Formula, Space group, Method, Remark, Formation enthalpy [eV per atom], measured
Be3Mn4Si3O12S, P-43n, revPBE+D3, D3 may have made this false, -2.23, -
chalcopyrite CdSiAs2, I-42d, PBE, -, -0.13, "formation enthalpy -74.5 kJ/mol, or -0.193 eV/atom"
Ba6Ge25 clathrate, -, r2SCAN+D3, -, -0.34, -
Ni3V2O8, Cmce, PBE, -, -1.60, -
rhombohedral Fe2O4Yb, #166, r2SCAN+rVV10, -, -2.29, -
monoclinic Ni3Ta, -, "r2SCAN, corrected for spin-orbit coupling", -, -0.34, -
hexagonal chromium gallium carbide (Cr2GaC), #194, r2SCAN, -, -0.10, -
cubic titanium tetrabromide (TiBr4), #205, PBEsol, -, -1.16, "formation enthalpy -616.5 kJ/mol (powder, 298.15 K, calorimetry of the direct reaction of titanium with bromine)"
CsCl-type ruthenium aluminide, -, B3LYP, -, -0.85, formation enthalpy -120 kJ/mol
CuF, F-43m, r2SCAN+D3, -, -0.88, -
MoSi2-type CuHf2, #139, PBE, -, -0.16, -
orthorhombic lithium thiogermanate (Li4GeS4), #62, HSE06, -, -1.17, -
hexagonal yttrium indium oxide (YInO3), #185, r2SCAN0, -, -2.89, -
hexagonal AgGdGe, #189, r2SCAN, -, -0.67, -
orthorhombic magnesium niobate (MgNb2O6), #60, RPBE, -, -2.57, "formation enthalpy -2576 kJ/mol (powder, DSC heat of reaction of MgO with Nb2O5)"
CdI2-type titanium ditelluride, -, vdW-DF2, -, -0.66, formation enthalpy -50.9 kcal/mol